Calculated properties

PBE+rVV10L run on rock-salt InN (Fm-3m) finished: B0 = 166 GPa; vs expt.: bulk modulus 170 GPa
MACE-MPA-0 (machine-learned potential) run on Al2AsSb (P-4m2) finished: B0 = 60 GPa